First-principles data

NiCu [P-6m2] by DFT-PBEsol → E$_{form}$ 0.03 eV atom⁻¹
B$_{4}$N$_{3}$As [Pmm2, no. 25], (100) biaxial strain, ε$_{∥}$ = +1%, ε$_{⊥}$ = 0 by PBE+D4 → calculated band gap 0.00 eV
WC-type molybdenum mononitride [P$\bar{6}$m2, no. 187] by TPSS → mean atomic volume 10.2 Å³ per atom; vs expt.: MoN (P63mc): volume 10.01 Å³/atom (diffraction)
rock-salt zirconium(III) nitride, +2.25% [001] uniaxial strain by rev-vdW-DF2 → near-Fermi-level density of states (DOS, window half-width ≈ 0.2 eV) 0.341 states/eV per atom, mean Fermi speed 9.919 10⁵ m/s, ΔE vs. the undeformed cell 9.142 meV/atom, uniaxial stress (tension positive) 10.20 GPa
CsTlF2 [P4/mmm] by revPBE → m$_{e}$* 0.45 m0
ScBi2GaO6 [R-3], -3% biaxial strain in the (0001) plane, other dimensions held by DFT-r2SCAN → calculated band gap 2.84 eV
silicon(IV) oxide [P6$_{2}$22, no. 180], biaxially strained by -1.5% in the (10$\bar{1}$0) plane by DFT-PBEsol → m$_{e}$* 0.53 m0; vs expt.: SiO2 (amorphous): electron mass 0.5 m_e (film, tunnelling effective mass, thermally grown thin oxide, Fowler-Nordheim tunnelling)
Rh$_{3}$Te$_{8}$ (rhodium telluride) [R$\bar{3}$, no. 148] by DFT-PBEsol → lattice parameter a 9.119 Å, c-axis lattice parameter 10.91 Å, theoretical density 8.432 g/cm^3, mean NN distance 2.639 Å, shortest Te–neighbor distance in the first coordination shell 2.635 Å, longest Te–neighbour distance in the first coordination sphere 2.889 Å
HfV3Si4 [Pm] by PET-OMat-S (machine-learned potential) → E$_{form}$ -0.47 eV atom⁻¹
Ge$_{2}$SbGaTe$_{5}$ [P3m1, no. 156], biaxially strained by +0.75% in the (0001) plane by rev-vdW-DF2 → strain along the (0001) plane normal -0.864 %
ordered Cd$_{0.25}$Zn$_{0.75}$Se$_{0.5}$Te$_{0.5}$ [Pm, no. 6] by DFT (LDA) (remark: doubtful: it includes the strain energy of another functional's geometry) → E$_{form}$ -0.49 eV atom⁻¹
ScNbSi$_{2}$ (scandium niobium silicide) [Pmn2$_{1}$, no. 31], biaxially strained by +2.4% in the (010) plane by PET-MAD-S 1.6 (machine-learned potential) → wavenumber of the lowest-lying optical phonon at the Brillouin zone centre (negative if imaginary) 131.3 cm^-1